Computed values

ScMgNiRu (F-43m) / r2SCAN / E_form: -0.3 eV/atom
Y4SnSbN (Cmcm) / r²SCAN+rVV10 / E_form: -1.3 eV/atom
Zr6NbIn5 (Cmmm) / r2SCAN / E_form: -0.3 eV/atom
CaCuP2O7 (P-1) / r²SCAN+U / E_form: -2.5 eV/atom
K2Cr2NpS6 (C2/m) / r2SCAN / E_form: -1.5 eV/atom
V4CrIr (Cmmm) / r2SCAN / E_form: -0.3 eV/atom
Ti6Ge2As (P-62m) / r2SCAN / E_form: -0.8 eV/atom
Rb3Ce3CrSe8 (R-3m) / r²SCAN+rVV10 / E_form: -1.7 eV/atom
Bi4SbS7 (Cm) / r²SCAN+rVV10 / E_form: -0.3 eV/atom
K2MnAuS4 (Fddd) / r²SCAN+rVV10 / E_form: -0.8 eV/atom
BaCa2MnCl8 (P2/m) / r²SCAN+U+rVV10 / E_form: -2.4 eV/atom
FePt3 (I4/mmm) / r2SCAN / E_form: -0.2 eV/atom; vs observed: FePt3 (Pm-3m): formation enthalpy -82.78 kJ/mol (high-temperature direct synthesis calorimetry)
AgMnRhCl6 (P-31c) / r²SCAN+U / E_form: -1.1 eV/atom
CrRh6Zn5 (Cmmm) / r2SCAN / E_form: -0.4 eV/atom
Ba2GaSnN (P2_1/m) / r²SCAN+rVV10 / E_form: -0.8 eV/atom
epsilon-iron monosilicide / r2SCAN / E_form: -0.3 eV/atom; vs observed: formation enthalpy -19.2 kcal/mol, or -0.416 eV/atom (298 K, listed as formation energy)
Ta4Co5As5 (I-4) / r2SCAN / E_form: -0.4 eV/atom
La2PdCu3As4 (P-4m2) / r2SCAN / E_form: -0.8 eV/atom
Yb2CuOsO6 (C2/m) / r2SCAN / E_form: -2.2 eV/atom
RbK4Pu3O12 (Im-3m) / r2SCAN / E_form: -2.4 eV/atom
GdYO3 (Pnma) / r2SCAN / E_form: -3.7 eV/atom
Co3Ge2 (R-3m) / r2SCAN / E_form: 0.0 eV/atom
La2Pt8B (Amm2) / r2SCAN / E_form: -0.9 eV/atom
C9H11Cl3N2O5 (P-1) / r²SCAN+rVV10 / E_form: -0.4 eV/atom
Rb2PaAt6 (Fm-3m) / r²SCAN+rVV10 / E_form: -1.2 eV/atom
Tl2NbBr2Cl4 (C2/m) / r²SCAN+rVV10 / E_form: -1.3 eV/atom
Ca2Cu (Pnma) / r2SCAN / E_form: 0.0 eV/atom
YPt2Ge (Pnma) / r2SCAN / E_form: -1.1 eV/atom
In3GaSb4 (P-43m) / r²SCAN+rVV10 / E_form: -0.2 eV/atom
Rb2Nb(IO3)6 (R-3) / r2SCAN / E_form: -0.8 eV/atom
Rb5Np2F12 (C2/m) / r2SCAN / E_form: -3.5 eV/atom
Ca3Cu4Zn2 (C2/m) / r2SCAN / E_form: -0.1 eV/atom